Simulation summary

Co4RuWSi4 (space group Cmmm, orthorhombic) was studied in mBEEF, where its V/N equals 11.9 Å³/atom.
Ga5N2P3 (space group R3m, rhombohedral) was studied in DFT-r2SCAN, where its formation enthalpy equals -0.32 eV per atom.
Ba2VO4 (space group I4/mmm, tetragonal) (+3% biaxial strain in the (100) plane) was studied in HSE03, where its computed bandgap equals 1.96 eV.
Within r2SCAN0, ilmenite-type MgGeO3 (space group R-3, rhombohedral) is found to have a computed bandgap of 7.18 eV. In experiments on MgGeO3 (Pbca), the optical gap is 5.68 eV (polycrystal, 295 K, diffuse reflectance).
NiAu7 (space group Fm-3m, cubic) was studied in DFT-HSE06, where its D(E) averaged from about 0.2 eV below to about 0.2 eV above EF equals 0.270 states/eV per atom.
CsCl-type YAl was studied in DFT-HSE06, where its V/N equals 23.2 Å³/atom.
Within DFT-PBEsol, In2SSe2 (space group Cm, monoclinic) (remark: doubtful) is found to have a static k value of 13.1.
Within DFT-r2SCAN, LaOsSi3 (space group I4mm, tetragonal) is found to have a V/N of 18.4 Å³/atom.
Within r2SCAN+SOC, Sn2Si3C4Ge (space group R3m) is found to have a formation enthalpy of 0.43 eV per atom.
LaNdRh4Pt6 (space group Immm) was studied in PET-OMat-S (machine-learned potential), where its V/N equals 18.3 Å³/atom.
Within DFT-HSE06, Mo2Ru2CoIrSi6 (space group Fmm2) is found to have a D(E) averaged from about 0.4 eV below to about 0.4 eV above EF of 0.328 states/eV per atom and an ω_max(Γ) of the simulation cell of 397.5 1/cm.
Within SOGGA, GaInAs2 (space group R-3m) is found to have a formation enthalpy of -0.05 eV per atom.
monoclinic Cu2GeS3 (+1.6% uniaxial strain along [001], other dimensions held) was studied in DFT-PBEsol, where its energy difference ΔE with respect to the unstrained lattice equals 1.898 meV/atom and its uniaxial stress (tension positive) equals 2.100 GPa.
Within DFT-r2SCAN, gamma-TaNO (+2.4% biaxial strain in the (100) plane) is found to have a V/N of 13.8 Å³/atom. Measurements on unstrained TaNO (C2/m) find a volume of 13.51 Å³/atom (diffraction).
AgLaSn (space group P63/mmc) was studied in DFT-PBEsol, where its computed bandgap equals 0.00 eV.
AlBPSb (space group P3m1) was studied in SevenNet-l3i5 (machine-learned potential), where its Voigt–Reuss–Hill shear modulus equals 37.17 GPa, its polycrystalline Young's modulus (Hill) equals 96.44 GPa, its elastic stiffness c11 equals 122.3 GPa, its elastic stiffness c12 equals 49.87 GPa, its elastic stiffness c13 equals 48.15 GPa and its elastic stiffness c33 equals 188.2 GPa.
Within DFT-PBEsol, ZrTiAu8 (space group P4/m, tetragonal) is found to have a V/N of 17.0 Å³/atom.
MgBeAsH (space group P3m1) (on the lattice of MgBePH) was studied in rSCAN, where its D(E) averaged from about 0.2 eV below to about 0.2 eV above EF equals 0.043 states/eV per atom.
Within mBEEF, Hf2Nb2Al3 (space group P6/mmm, hexagonal) is found to have a D(E) averaged from about 0.2 eV below to about 0.2 eV above EF of 0.753 states/eV per atom.
VMn3In2C2 (space group P3m1) was studied in DFT-PBEsol, where its D(E) averaged from about 0.2 eV below to about 0.2 eV above EF equals 0.697 states/eV per atom, its spin polarization near EF equals -11.81 %, its Voigt–Reuss–Hill shear modulus equals 91.67 GPa, its polycrystalline Young's modulus (Hill) equals 229.8 GPa, its elastic stiffness c11 equals 278.3 GPa and its elastic stiffness c12 equals 89.37 GPa.
Cd3ZnSe3Te (space group Cm) (at 4.5 GPa) was studied in Stillinger-Weber (force field) (remark: without LO-TO splitting), where its highest-frequency Γ mode without LO–TO splitting equals 317 1/cm.
CuCd2InS4 (space group I-42m, tetragonal) was studied in SCAN (remark: doubtful: it includes the strain energy of another functional's geometry), where its formation enthalpy equals -0.71 eV per atom.
Within DFT-PBEsol, AgCaAsO4 (space group I-4, tetragonal) is found to have a computed minimum direct band gap of 1.989 eV.
LaCuPt2Zn2 (space group Cccm) was studied in SevenNet-0 (machine-learned potential), where its Debye temperature ΘD from the average sound velocity equals 217.5 K.